Within PBEsol, YTiWIr2 in I-4m2 is found to have a calculated band gap of 0.00 eV.

TaMoW₆ intermetallic in Cmmm, no. 65 was studied in HSE12s, where its calculated band gap equals 0.00 eV.

AlKSbH in R3m, no. 160 (biaxially strained by +1% in the (0001) plane) was studied in HSE06, where its calculated band gap equals 2.42 eV.

Within SOGGA, the zirconium cobalt antimonide ZrCo₂Sb₂ in I4/mmm, no. 139 is found to have a calculated band gap of 0.00 eV.

Within LDA, 3R-molybdenum(IV) sulfide (biaxially strained by -1.6% in the (0001) plane) is found to have a calculated band gap of 0.89 eV.

the cobalt nickel tungsten phosphide CoNiW₂P₄ in P3̄m1, no. 164 was studied in rMS-RPBEl, where its calculated band gap equals 0.00 eV.

NaAlO2 in I-42d was studied in HISS, where its calculated band gap equals 6.94 eV.

Bi₂Au₂O₂SSe in P4mm, no. 99 was studied in r2SCAN+D3(BJ), where its calculated band gap equals 0.36 eV.

Within HSE06, the calcium zirconium titanium nitride Ca₃Zr₂TiN₆ in C2/m, no. 12 is found to have a calculated band gap of 1.21 eV.

Y2SnS in R-3m (on the lattice of Y2GeS) was studied in HSE06, where its calculated band gap equals 0.00 eV.

Within PBEsol, the cadmium lead tin sulfide Cd₂Pb₂SnS₅ in R3m, no. 160 is found to have a calculated band gap of 0.55 eV.

In experiments on MoB2 (hexagonal, P6/mmm), the band gap is 0 eV (metallic, no gap). β-molybdenum diboride was studied in WC, where its calculated band gap equals 0.00 eV.

PdCd2Ga in Fmmm was studied in HISS, where its calculated band gap equals 0.00 eV.

In the lab, unstrained RuSi (P213) shows a band gap of 0.31 eV (activated resistivity). FeSi-type ruthenium monosilicide (uniaxially strained by +0.5% along [110]) was studied in vdW-DF3-opt2, where its calculated band gap equals 0.20 eV.

PbSbO2F in P21/m was studied in LDA, where its calculated band gap equals 2.77 eV.

LiLa2C3O9F in P-6m2 was studied in PBEsol, where its calculated band gap equals 3.66 eV.

Within HSE06, NbRh5 in Cmmm (+1.2% biaxial strain in the (001) plane) is found to have a calculated band gap of 0.00 eV.

Within LDA, Al₃GaN₃As in Cm, no. 8 (under 8 GPa) is found to have a calculated band gap of 0.00 eV.

Within HSE06, BaSrCa2S8 in P2 is found to have a calculated band gap of 2.73 eV.

Within HSE06+D3(BJ), the indium aluminum gallium oxide In₂AlGaO₆ in Cm, no. 8 is found to have a calculated band gap of 3.78 eV.

the yttrium scandium indium nitride YScInN₃ in P3m1, no. 156 (biaxially strained by -3% in the (0001) plane) was studied in r2SCAN, where its calculated band gap equals 1.26 eV.

Within LDA, MoPtCu intermetallic in P6̄m2, no. 187 is found to have a calculated band gap of 0.00 eV.

Within HSE06, Ti6Ga2C in P4/mmm (+1% uniaxial strain along [001]) is found to have a calculated band gap of 0.00 eV.

Within HISS, the calcium iridium gallium nitride Ca₂IrGaN in P4/mmm, no. 123 is found to have a calculated band gap of 0.00 eV.